First-principles data

BEEF-vdW predicts that CaS [P63/mmc] (-0.5% uniaxial strain along [11-20]) has a volume of 23.9 Å³/atom. Experimentally, unstrained CaS (Fm-3m) has a volume of 23.03 Å³/atom (diffraction).
LDA gives Ca4ZnAl [P4/mmm, No. 123] an energy of formation of -0.18 eV/atom.
r2SCAN+rVV10 gives ZrNi2Si2 [I4/mmm, No. 139] (uniaxial [001] strain of +1.5%) a density of states within about 0.2 eV of the Fermi level of 0.573 states/eV per atom, an energy relative to the unstrained cell of 1.766 meV/atom and a uniaxial stress, positive in tension of 2.731 GPa.
vdW-DF2 predicts that HfCuZn [Immm, No. 71] has a density of states within about 0.2 eV of the Fermi level of 0.782 states/eV per atom.
PET-OMat-S (machine-learned potential) gives In2S2Se [Cc, No. 9] a shear modulus (Hill average) of 11.88 GPa, a Young's modulus (Hill average) of 29.14 GPa, a Poisson's ratio (Hill average) of 0.226, a longitudinal speed of sound in a polycrystal of 2.820 km/s, a transverse speed of sound in a polycrystal of 1.678 km/s and an elastic Debye temperature of 179.4 K.
PBEsol predicts that ordered CuS0.25Se0.25Te0.5 [P3m1, No. 156] ((10-10)-plane biaxial strain: +3%) has a volume of 21.0 Å³/atom.
PET-OMAD-S (machine-learned potential) predicts that VW7 [P4/mmm, No. 123] has an energy of formation of -0.04 eV/atom.
PBEsol gives BeHg4Se5 [I-4, No. 82] ((001)-plane biaxial strain: +2%) (remark: without LO-TO splitting) a top optical phonon of 438 cm-1.